r2SCAN meta-GGA predicts that orthorhombic Y3AlN4 (Cmc21) has a crystallographic density D_x of 5.24 g/cc, an energy above the lowest-energy combination of other phases of 116 meV/atom and a cohesive energy (E_coh) of 6.15 eV per atom. r2SCAN+rVV10 predicts that AcW2As5 (P21) (no spin) has a ΔH_f of -0.4 eV per atom. r2SCAN meta-GGA predicts that SrCu2Sn2Bi4 (P1) has a ΔH_f of -0.2 eV per atom. r2SCAN meta-GGA predicts that TlZn2AuO4 (R-3m) has a G of 30 GPa and a tensile modulus of 84 GPa. r2SCAN meta-GGA predicts that Zn2BeWN4 (I-4) has a magnetic moment per atom of 0.0 μB/atom. r2SCAN meta-GGA gives orthorhombic LiSi2N3 (Cmc21) a crystallographic density D_x of 3.00 g/cc, an energy above the lowest-energy combination of other phases of -108 meV/atom and a cohesive energy (E_coh) of 5.54 eV per atom. r2SCAN+rVV10 gives rhombohedral Sc3MgPtP5 (R-3m) a ΔH_f of -1.2 eV per atom. r2SCAN meta-GGA gives Ta4Si (C2) a ΔH_f of -0.3 eV per atom. r2SCAN+rVV10 predicts that orthorhombic CuZn2GaS4 (P2221) (no spin) has a crystallographic density D_x of 4.32 g/cc and a cohesive energy (E_coh) of 3.70 eV per atom. r2SCAN+rVV10 gives IrP2O5 (C2/c) a cell volume per atom of 11 A^3/atom. the learned potential PET-MAD, at its own relaxed structure and not DFT's predicts that hexagonal Pt2As (P63/mmc) has a mean atomic volume of the MLFF-optimized structure of 17.17 A^3/atom, a ML-potential energy of formation for structures optimised with the same potential of -0.152 eV per atom and an energy relative to competing phases from a machine-learning potential at its own optimized geometries of 171 meV/atom. r2SCAN meta-GGA predicts that orthorhombic CuZn (Pmma) (no spin) has a ΔH_f of -0.1 eV per atom. Experiment gives CuZn (β′, Pm-3m) a formation enthalpy of -23.45 kJ/mol (298 K). an optimally tuned hybrid (PBE-based) gives RbPO3 (Cmcm) an optimally tuned α_SR of 36.0 % and a spatial spread of the Wannier orbital on which the hybrid functional is tuned of 1.75 Å². r2SCAN meta-GGA predicts that cubic SrCuO3 (Pm-3m) has a computed band-gap energy of 0.0 eV. r2SCAN+rVV10 gives monoclinic BaSrPb2Sn2 (P2/m) a G of 20 GPa and a tensile modulus of 51 GPa. r2SCAN meta-GGA gives α-NbO2 (I41/a) a cell volume per atom of 12 A^3/atom. Experiment gives it a volume of 11.68 Å³/atom (diffraction). r2SCAN+rVV10 predicts that BiB2Se6 (P21/c) has a crystallographic density D_x of 5.71 g/cc, an energy above the lowest-energy combination of other phases of 13 meV/atom and a cohesive energy (E_coh) of 3.71 eV per atom. r2SCAN meta-GGA gives tetragonal Sr3CoNbN4 (P-42m) (remark: the magnetic order is undecided) a highest magnetic moment on any atom of 1.71 μB, a J_s of 0.14 T, an unsigned degree of spin polarisation at E_F of 66 % and a min(E_non-FM) − E_FM of 0.0 meV per magnetic atom. r2SCAN meta-GGA gives orthorhombic Sr4SiSe2 (Pmmn) a magnetic moment per atom of 0.0 μB/atom. r2SCAN meta-GGA predicts that triclinic Ba2NiAlN3 (P-1) has a magnetic moment per atom of 0.0 μB/atom. r2SCAN+U gives Ga2MoO6 (P-1) a ΔH_f of -2.0 eV per atom. r2SCAN meta-GGA predicts that orthorhombic Sc2InN3 (Cmc21) has a computed E_g (direct) of 3.33 eV. r2SCAN meta-GGA gives V4SiS8 (F-43m) a crystallographic density D_x of 3.53 g/cc, an energy above the lowest-energy combination of other phases of 32 meV/atom and a cohesive energy (E_coh) of 4.71 eV per atom. r2SCAN meta-GGA predicts that Ta4O5 (I41/amd) has a crystallographic density D_x of 12.10 g/cc, an energy above the lowest-energy combination of other phases of 44 meV/atom, a cohesive energy (E_coh) of 7.50 eV per atom and a N(E_F) of 0.21 per eV per atom.